## RhSn in P63/mmc, no. 194
PBEsol+SOC results
theoretical bandgap energy: 0.00 eV

## KGdSeTe in R3m, no. 160, +2.25% biaxial strain in (0001), no Poisson relaxation
MACE-MPA-0+D3(BJ) (machine-learned potential) results
strain energy: 7.958 meV per atom
direction-averaged in-plane stress σip (positive for tension): 1.704 GPa

## Zn2SeTe in P3m1
Stillinger-Weber (force field) results
polycrystalline shear modulus in the Voigt-Reuss-Hill approximation: 32.73 GPa
aggregate Young's modulus Y (VRH): 86.17 GPa
C11: 132.4 GPa
C12: 63.31 GPa
C13: 49.15 GPa
C33: 118.8 GPa

## Ca3InCrO6 in R-3c, no. 167
r2SCAN results
magnetization M: 0.00 μB per atom

## RbLaSn2O6 in P4/mmm, no. 123
revPBE results
theoretical min. direct gap: 1.945 eV

## ScVAs2 in R-3m
PBE results
magnetization M: 0.41 μB per atom

## KLaSn2O6 in P4/mmm, no. 123, +3% [001] uniaxial strain, lateral dimensions fixed
PBEsol results
me*: 0.19 m₀

## MgCo2F8 in I422, no. 97
PBE+U results
lattice constant a: 6.153 angstrom
lattice constant c: 9.530 angstrom

## MnFe2Ni3 in P4/mmm, no. 123, biaxial ε∥ = -0.5%, (001) plane
PBE results
magnetization M: 1.45 μB per atom

## WMo2SnSe8 in P-6m2, no. 187
PBEsol results
remark: doubtful: it includes the strain energy of another functional's geometry
formation energy: -0.46 eV per atom

## InGaS2, sheet
PBE0@PBE results
theoretical min. direct gap: 3.695 eV

## TaMn2 Laves phase, biaxial ε∥ = -3%, (10-10) plane
PBEsol results
volume: 12.3 Å^3/atom
observed: unstrained TaMn2 (P63/mmc): volume = 13.26 Å³/atom (diffraction)